[Boltzmann equation in r2SCAN+rVV10] AgMg2AlSe4 (I-42m): off-diagonal fraction κOD/κL at 300 K (BTE, r2SCAN) = 3.99 %, ratio of κL in the most conductive direction to that in the least conductive at 300 K (Boltzmann transport, r²SCAN) = 1.02, 300 K lattice thermal conductivity (LTC) in the lowest-κ direction from r2SCAN Boltzmann transport calculations = 2.50 W/(m K), average frequency-normalised phonon linewidth at 300 K (Boltzmann transport, r2SCAN) = 2.01 %, average lattice thermal conductivity at 300 K from the Boltzmann transport equation with r2SCAN = 2.53 W/(m K), mean phonon thermal conductivity κph at 300 K and 20 nm grain size calculated using r2SCAN with van der Waals corrections = 0.990 W/(m K)
[r2SCAN] Fe2Ni (I4/mmm): magnetization M = 2.19 Bohr magnetons per atom
[r2SCAN] Th3P4-type Th₃Sb₄, (611) surface (remark: may be polar): surface energy γ = 1.00 J m⁻²
[r2SCAN+rVV10] hexagonal CsCdAs (P6₃/mmc, no. 194): mass per unit volume = 5.17 g/cm³, energy above the convex hull of competing phases = 42 meV/atom, cohesive energy Ec = 2.25 eV per atom
[Boltzmann equation in the hybrid HSE06] monoclinic Cs₂SrVO₄ (P2₁/m, no. 11), temperature: 300: mean ratio of phonon linewidth to phonon frequency at 300 K from the Boltzmann equation with HSE06 force constants = 19.70 %
[r2SCAN+rVV10] Cs2InGaTe4 (I-42m): mass per unit volume = 5.29 g/cm³, energy above the convex hull of competing phases = 19 meV/atom, cohesive energy Ec = 3.05 eV per atom
[r2SCAN's bands fitted to HSE06's (with spin-orbit coupling)] tetragonal AgThNTe (P4/nmm, no. 129), temperature: 600, bands: hse06, carriers: holes, doping: 19: electronic band gap used (HSE06 hybrid functional, spin-orbit effects included) = 1.71 eV
[r2SCAN+U] hexagonal MnS (manganese sulfide) (P6₃/mmc, no. 194): magnetization M = 0.00 Bohr magnetons per atom
[r2SCAN+rVV10] tetragonal Cu₃GeS₄ (I4̄2m, no. 121), (102) surface: surface energy γ = 0.75 J m⁻²
[r2SCAN] skutterudite CeFe₄P₁₂: clamped-ion permittivity ε∞ computed with the r2SCAN functional = 22.56; vs experiment: electronic permittivity 31 (filled skutterudite, cubic, single crystal, infrared reflectance with Kramers-Kronig analysis)
[r2SCAN, for the best-conducting or the mean polarisation] tetragonal Ge₂TeSe₂ (P4/nmm, no. 129) (remark: above a zero of ε1 at 0.99 eV that is too damped to count): lowest plasmon resonance energy (max-conductivity or avg. polarization) = 6.86 eV
[r2SCAN] rhombohedral Mg₃N₂ (magnesium nitride) (R3m, no. 160): compression modulus = 115 GPa